DFT results

According to PBEsol, Sc2Co3Pt (R-3m, No. 166) has a DOS within ~0.4 eV of EF of 1.021 states/eV per atom, an electron spin polarization in an energy window around EF of -32.76 % and a highest spin magnetic moment among all atomic sites of 1.074 μ_B.
At the GFN1-xTB (tight binding) level, Si4CGe3 (P-4m2) shows a volume per atom of 19.4 Å^3/atom.
According to N12-SX, the (100) surface of KLi2F3 (I4/mmm) (9.4 Å film) has a calculated band gap Eg of 7.54 eV.
At the HISS level, a neutral Ta-site vacancy in TaNbRu4Co2 (P4/mmm, No. 123) (32-site supercell) shows a DOS within ~0.4 eV of EF of 0.781 states/eV per atom.
At the vdW-DF3-opt1 level, KHI2 (I4/mcm, No. 140) shows an E_form of -1.02 eV per atom.
At the r²SCAN level, Cd substituting for In in In4Ga3AlSe8 (P-42m) (1 in 8) shows a substitutional energy of 0.59 eV.
According to HSE06, the (100) face of cesium silver bismuth chloride (Cs2AgBiCl6) (I4/m, No. 87) (d_slab = 15.1 Å) has a valence band maximum below the vacuum level of 6.49 eV. In experiments on Cs2AgBiCl6 (Fm-3m), the ionisation energy is 6 eV (film, UPS).
At the HSE06 level, a neutral interstitial N atom in ZrTiV2Si8 (P1, No. 1) (36-atom supercell, referenced to the pure elements) (remark: doubtful: it includes the strain energy of another functional's geometry) shows a formation enthalpy of 0.53 eV.
At the r²SCAN level, Cr substituting for Ti (next to 10 Pd and 4 Ti) in Ti3Pd5 (P4/mmm, No. 123) (1 out of 12) shows a substitutional energy of 1.58 eV.
According to HISS, the (110) surface of Mg4In2N (I41/amd) (4.6 Å film) has a vacuum work function of 3.76 eV.
At the HSE06 level, I substituting for Se in Be3ZnSe4 (P-43m, No. 215) (1 out of 32) (remark: doubtful) shows a substitutional energy of 3.34 eV.
At the HSE06 level, Ca substituting for Cu in Cu2Al3 (P-3m1, No. 164) (1 out of 12) shows a DOS within ~0.4 eV of EF of 0.239 states/eV per atom.